First-principles data

According to GGA-PBE, a neutral Ga vacancy in GaAlO3 (R32) (40-atom cell) has a calculated widest gap near the Fermi level of 3.405 eV and a calculated gap between filled and empty levels of 0.000 eV. In experiments on GaAlO3 (alloy, R-3c), the band gap is 6.45 eV (film, XPS energy-loss onset).

At the PET-OMat-S (machine-learned potential) level, Fe5Co2 (C2/m, No. 12) shows a bulk modulus of 154 GPa.

At the rev-vdW-DF2 level, Na2ReI6 (R-3, No. 148) shows a volume of 35.7 Å³/atom.

According to MACE-MPA-0 (machine-learned potential), the (10-10) surface of NiAgCu2 (P-3m1) (9.2 Å film) has a surface energy of 0.91 J/m2.

At the GGA-PBE level, the (001) surface of SiGe (Pmma) (5.6 Å film, hydrogen-capped) shows a distance between the film's outermost nuclei other than H of 4.069 Å and a shortest distance between two atoms other than H of 2.387 Å.

At the LDA level, a (110) slab of NiAg2Al3 (P4/mmm, No. 123) (4.2 Å thick film) (remark: doubtful) shows a density of states within about 0.2 eV of the Fermi level of 0.298 states/eV per atom.

According to GGA-PBE, Mn substituting for Ag in AgCuBr2 (R3m) (1 in 7) (remark: doubtful: the moment doesn't fit the electron count, so bands are partly filled on this k-mesh) has a net spin moment of the cell of 4.868 μB and a largest spin moment on one atom of 4.166 μB.

At the r²SCAN level, LuScGeSiO7 (P1) shows an energy of formation of -3.15 eV/atom.

At the GGA-PBE level, a (100) slab of TaWGe2Si2 (C2/m, No. 12) (16.4 Å thick film) shows a surface energy of 1.71 J/m2.

According to GGA-PBEsol, a neutral Te vacancy in a sheet of GaTe (36-atom cell) has a height between the outermost atoms of 5.380 Å, a mean outward shift of the defect site's first shell of neighbours of -0.388 Å and a largest shift of a host atom of 0.464 Å.

According to LDA, Bi_Ge (2-fold site) in SnSi3C2Ge2 (Pmm2, No. 25) (with 12.5% bismuth and +3% equibiaxial strain parallel to (001) in the ordered crystal's frame) has a density of states within about 0.4 eV of the Fermi level of 0.226 states/eV per atom.

According to GGA-PBE, the (110) surface of Na2SeO (P4/mmm) (4.1 Å film) has a calculated band gap of 0.00 eV.

According to WC, SiGe5N8 (I-4, No. 82) (remark: doubtful) has a hole mass (harmonic mean over directions) of 1.429 m_e.

According to PBE+D3(BJ), SnSSe (Cm, No. 8) has a mean electron mass of 0.40 m_e.

According to LDA, Ba2FeTaO6 (P4/mmm, No. 123) has a lattice constant a of 3.959 Å and a lattice constant c of 8.021 Å.

At the GGA-PBE level, Cd substituting for Al (site 1 of 2) in Ga2AlN3 (R3) (1 in 4) shows a calculated widest gap near the Fermi level of 1.852 eV and a calculated gap between filled and empty levels of 0.000 eV. As measured, Ga2AlN3 (alloy, P63mc) has a band gap of 4.09 eV (film, photoluminescence peak).

According to GGA-PBEsol, a (11-20) slab of CdZnSeTe (P3m1, No. 156) (8.5 Å thick film) has an ionization energy of 5.47 eV.

At the LDA level, ScTaRu2 (Fm-3m) (remark: doubtful: it includes the strain energy of another functional's geometry) shows an energy of formation of -0.63 eV/atom.

At the GGA-PBE level, the (100) surface of RuCuAl4 (P4/nmm) (6.2 Å film) shows a density of states within about 0.2 eV of the Fermi level of 0.521 states/eV per atom.

According to GGA-PBEsol, a (010) slab of orthorhombic LaTaO4 (14.7 Å thick film) has an electron affinity of 3.06 eV.

At the r²SCAN level, Ag2TlInI4 (I422, No. 97) shows a calculated band gap of 1.10 eV.

At the HSE level, V_Ge^{0} in a sheet of GeSb2Se2Te2 (cell size N_atoms = 28) (remark: doubtful) shows an ionization energy of 6.19 eV.

At the GGA-PBEsol level, Si7C (P-43m, No. 215) shows a longitudinal speed of sound in a polycrystal of 8.997 km/s, a transverse speed of sound in a polycrystal of 5.269 km/s and an elastic Debye temperature of 673.3 K.

According to GGA-PBEsol, a (100) slab of InGa2PAs2 (Imm2, No. 44) (8.1 Å thick film) has a mean distance to the nearest neighbour of 2.425 Å, a distance between the film's outermost nuclei of 6.650 Å and a shortest distance between two atoms of 2.325 Å.

According to GGA-PBE, a (100) slab of NbW2 (Fmmm, No. 69) (4.8 Å thick film) has a density of states within about 0.2 eV of the Fermi level of 1.395 states/eV per atom.

At the r²SCAN level, a neutral Li-on-Al antisite in LiAl (R-3m) (under +2% of biaxial strain in the (111) plane, 32-atom cell, Li-rich) (remark: doubtful: it includes the strain energy of another functional's geometry) shows a defect formation energy of -0.43 eV.

At the HSE06@PBE level, a (110) slab of 3C-SiC (F-43m, No. 216) (7.8 Å thick hydrogen-passivated film) shows a calculated smallest direct gap of 3.147 eV. In the lab, bulk SiC (cubic, F-43m) shows a smallest direct gap of 6.0 eV (300 K).

According to GGA-PBEsol, a (110) slab of TiAuCu2 (P4/mmm, No. 123) (4.5 Å thick film) has a mean distance to the nearest neighbour of 2.545 Å, a distance between the film's outermost nuclei of 2.460 Å and a shortest distance between two atoms of 2.509 Å.

According to rev-vdW-DF2, Fe_Pt in TiPtS2Se2 (P-3m1, No. 164) (1 out of 4) has a density of states within about 0.4 eV of the Fermi level of 0.353 states/eV per atom, a spin polarisation near the Fermi level of -27.51 %, a net spin moment of the cell of 1.282 μB and a largest spin moment on one atom of 1.288 μB.

According to GGA-PBE, L11 PtCu (R-3m) has a density of states within about 0.4 eV of the Fermi level of 0.530 states/eV per atom.

At the r²SCAN level, a (110) slab of Mg2SSe (P4/mmm, No. 123) (13.3 Å thick film) shows a mean distance to the nearest neighbour of 2.606 Å, a distance between the film's outermost nuclei of 11.09 Å and a shortest distance between two atoms of 2.490 Å.

At the MACE-MPA-0 (machine-learned potential) level, Cd_In in Ir3In (Pm-3m, No. 221) (1 out of 8) shows a substitution energy of 0.89 eV.